When a neutral Se vacancy (site 2 of 3) in Ti2SSe3 (P3m1) (24-atom cell, from the pure elements) is calculated with MACE-MPA-0 (machine-learned potential) (remark: doubtful: it includes the strain energy of another functional's geometry), the formation energy is 1.95 eV.
When a (110) slab of Co₂MoNb₃ (Fmm2, #42) (film 6.4 angstroms in thickness) is calculated with GGA-PBEsol, the surface energy is 2.97 J/m².
We ran GGA-PBE on the (001) surface of Ag (Fm-3m) (4.0 Å film) and found that its calculated band gap is 0.00 eV. As measured, bulk Ag (Fm-3m) has a band gap of 0 eV (a metal, no gap).
When a two-dimensional crystal of InSb (P4/nmm, #129) (2-layer) is calculated with PBE+D3(BJ) (remark: doubtful: the k-mesh, or the interpolation on it, may be too coarse), the density of states within about 0.2 eV of the Fermi level is 0.132 states/eV per atom.
When PbBeAsP (R3m, #160) is calculated with GGA-PBEsol (remark: doubtful: the cell and its end members may not have kept one structure), the energy of mixing from BePbAs2 and BePbP2 in the R3m structure is 22.21 meV/atom.
We ran PBE+U on BiSbCr₂O₆ (R3, #146) and found that its largest spin moment on one atom is 3.003 μB.
When the point defect Oᵢ⁰ in Ti₂SrBaO₆ (Cm, #8) (30-site supercell) is calculated with GGA-PBEsol, the largest shift of a host atom is 0.938 Å.
When GaS (P6̄m2, #187) is calculated with LDA, the mean electron effective mass is 0.45 electron masses.